formula, symmetry, system, functional, remark, result, expt.
Ir2PbB2, "I4/mmm, tetragonal", -, PET-OMAD-S (machine-learned potential), -, lowest zone-center optical phonon frequency (negative if imaginary) 52.60 cm⁻¹, -
Au2CuIn, "Pmmn, orthorhombic", -, PET-OMAD-S (machine-learned potential), -, lowest zone-center optical phonon frequency (negative if imaginary) 44.38 cm⁻¹, -
matlockite-type BaFBr, -, -, PBEsol, -, lowest zone-center optical phonon frequency (negative if imaginary) 73.53 cm⁻¹; average ε∞ 3.377; mean long-wavelength refractive index 1.837; double refraction (ne − no) -0.024, "refractive index 1.724 (powder, at 589 nm, along c, grain immersion in white light)"
TiSeHBr, "R3m, rhombohedral", -, rev-vdW-DF2, -, lowest zone-center optical phonon frequency (negative if imaginary) 121.8 cm⁻¹, -
RhPt3, "Pm-3m, cubic", +2.4% biaxial strain in the (001) plane, HSE06, -, lowest zone-center optical phonon frequency (negative if imaginary) 109.4 cm⁻¹, -
Sr2BO3Br, P321, -, PBEsol, -, lowest zone-center optical phonon frequency (negative if imaginary) 16.67 cm⁻¹; average ε∞ 2.888; mean long-wavelength refractive index 1.700; double refraction (ne − no) -0.040, -
Ta2Re4Mo, "C2/m, monoclinic", -, PBEsol, -, lowest zone-center optical phonon frequency (negative if imaginary) 109.2 cm⁻¹, -
BaSiH6, "Fm-3m, cubic", -, PBEsol, -, lowest zone-center optical phonon frequency (negative if imaginary) -253.8 cm⁻¹; average ε∞ 3.204; mean long-wavelength refractive index 1.790; double refraction (ne − no) 0.000, -
Hg2Zn3Se3Te2, "Cm, monoclinic", -, PET-OMAD-S+D3(BJ) (machine-learned potential), -, lowest zone-center optical phonon frequency (negative if imaginary) 22.38 cm⁻¹, -
Hf5Mn4Ru, "P4/mmm, tetragonal", -, LDA, doubtful, lowest zone-center optical phonon frequency (negative if imaginary) 39.74 cm⁻¹, -
CaAg6Ga2, "P4/mmm, tetragonal", -, MACE-MPA-0 (machine-learned potential), doubtful: it relaxed to a cell whose proportions differ from the given one's by over 8%, lowest zone-center optical phonon frequency (negative if imaginary) 54.20 cm⁻¹, -
ScGaSi2, "P-3m1, trigonal", -, SevenNet-l3i5 (machine-learned potential), -, lowest zone-center optical phonon frequency (negative if imaginary) 54.52 cm⁻¹, -
Ti4ZrFe5, "P4/mmm, tetragonal", -, PBEsol, -, lowest zone-center optical phonon frequency (negative if imaginary) 65.86 cm⁻¹, -
WNiAl, "Cmmm, orthorhombic", -, SevenNet-l3i5 (machine-learned potential), doubtful: it relaxed to a cell whose proportions differ from the given one's by over 8%, lowest zone-center optical phonon frequency (negative if imaginary) 109.0 cm⁻¹, -
C18H12N2Se2, "P-1, triclinic", -, r2SCAN+D3(BJ), doubtful: it relaxed to a cell whose proportions differ from the given one's by over 8%, lowest zone-center optical phonon frequency (negative if imaginary) 44.14 cm⁻¹, -
GaCdBi2, Fm-3m, -, LDA, -, lowest zone-center optical phonon frequency (negative if imaginary) 64.34 cm⁻¹, -
Mg3WN4, "I-42m, tetragonal", -, MACE-MPA-0 (machine-learned potential), -, lowest zone-center optical phonon frequency (negative if imaginary) 213.9 cm⁻¹, -
LiNbOsSn, "F-43m, cubic", -, PBEsol, -, lowest zone-center optical phonon frequency (negative if imaginary) 177.4 cm⁻¹; average ε∞ 25.45; mean long-wavelength refractive index 5.045; double refraction (ne − no) 0.000, -
Fe9Co2Mn, "P4/mmm, tetragonal", -, MEAM (force field), -, lowest zone-center optical phonon frequency (negative if imaginary) 84.59 cm⁻¹, -
Cs4Na2SbP, "P-6m2, hexagonal", -, PET-MAD-S 1.6 (machine-learned potential), -, lowest zone-center optical phonon frequency (negative if imaginary) 41.14 cm⁻¹, -
Ni3Tl2SeS, R3m, -, PBEsol, -, lowest zone-center optical phonon frequency (negative if imaginary) 61.81 cm⁻¹, -
HfZr3O8, "P-4m2, tetragonal", -, PBEsol, -, lowest zone-center optical phonon frequency (negative if imaginary) 45.06 cm⁻¹; average ε∞ 5.480; mean long-wavelength refractive index 2.341; double refraction (ne − no) -0.122, -
Rh3Te2, R32, -, PET-OMat-S (machine-learned potential), -, lowest zone-center optical phonon frequency (negative if imaginary) 106.8 cm⁻¹, -
Ru2CoAl3, "Cmmm, orthorhombic", -, SevenNet-0 (machine-learned potential), -, lowest zone-center optical phonon frequency (negative if imaginary) 85.27 cm⁻¹, -